Simulation summary

## Sn2Cu3Pd4 (C2/m), V_Sn⁰, 36-atom cell
r2SCAN results
density of states within about 0.4 eV of the Fermi energy: 0.323 states/eV per atom

## Pt2ScSi2(100) (P4/nmm), 7.7 Å film
r2SCAN results
density of states within about 0.2 eV of the Fermi energy: 0.600 states/eV per atom

## Mg2GeO4 (Fd-3m)
HSE06 results
cell volume per atom: 10 Å³/atom
lab value: volume = 10.01 Å³/atom (diffraction)

## AlAg2Ti (Fm-3m)
LDA results
calculated electronic band gap: 0.0 eV

## SrSb2 (P21/m), Zr_Sr, 1 in 8
r2SCAN-L results
density of states within about 0.4 eV of the Fermi energy: 0.330 states/eV per atom

## Ta2Ru2C3 (P-1)
PBEsol results
cell volume per atom: 12 Å³/atom

## In6P2As3Sb (P3m1), V_In⁰ (site 2 of 6), 36-atom cell
PBEsol results
density of states within about 0.4 eV of the Fermi energy: 0.525 states/eV per atom

## SrPd2Si2, (100) film, about 8 Å thick, with Cu for the outermost Pd
HISS+SOC results
calculated electronic band gap: 0.0 eV

## MoNi2Cu (P4/mmm)
LDA results
density of states within about 0.2 eV of the Fermi energy: 0.734 states/eV per atom
⟨vF⟩: 3.697 10⁵ m/s

## Sr5Pd2Sn (Fmmm), neutral Sn-on-Pd antisite, 32-atom cell
HISS results
density of states within about 0.4 eV of the Fermi energy: 0.441 states/eV per atom

## lutetium orthoaluminate(001) (Pnma), 10.2 Å film
r2SCAN results
ionisation energy: 6.4 eV

## WNbCu6Te8 (P-4m2), Te_Cu⁰ (site 2 of 3), 32-atom cell
r2SCAN results
density of states within about 0.4 eV of the Fermi energy: 0.345 states/eV per atom

## Pt2PuSi2 (P4/nmm)
HSE06 results
remark: not the ground state
density of states within about 0.4 eV of the Fermi energy: 0.379 states/eV per atom
spin polarization near the Fermi level: -1.75 %
largest atomic spin magnetic moment: 4.929 Bohr magnetons

## Sn2PbS2Se (Cmc21)
r2SCAN results
conduction-band effective mass: 0.34 m0

## Ni3Co3IrMo (P-4m2)
r2SCAN results
density of states within about 0.4 eV of the Fermi energy: 0.991 states/eV per atom
spin polarization near the Fermi level: -7.50 %
largest atomic spin magnetic moment: 1.812 Bohr magnetons

## MoTa5N6 (P-6), P_N, 16.7% P
HISS results
density of states within about 0.4 eV of the Fermi energy: 0.199 states/eV per atom